Computed values

KVO3 (P21)
functional: r2SCAN+rVV10
V/N: 15.4 Å^3/atom
measured: KVO3 (Pbcm): volume = 15.87 Å³/atom (diffraction)

rhombohedral Pr2NiSiO6 (No. 148)
functional: r2SCAN
shear modulus G: 92 GPa
modulus of elasticity in tension: 238 GPa

trigonal TiVAs2 (No. 164), j: 0.35, double counting: fixed, kelvin: 600
functional: PBEsol+DMFT at 600 K with J = 0.35 eV and a fixed double counting
percentage of magnetic-ion-derived states at the poorer edge of the DMFT gap E_g, reported as 0 if E_g is zero or set by a wide band: 0.0 %

M-YTaO4 (C2/c)
functional: PBE
net spin moment: 0.00 μB per atom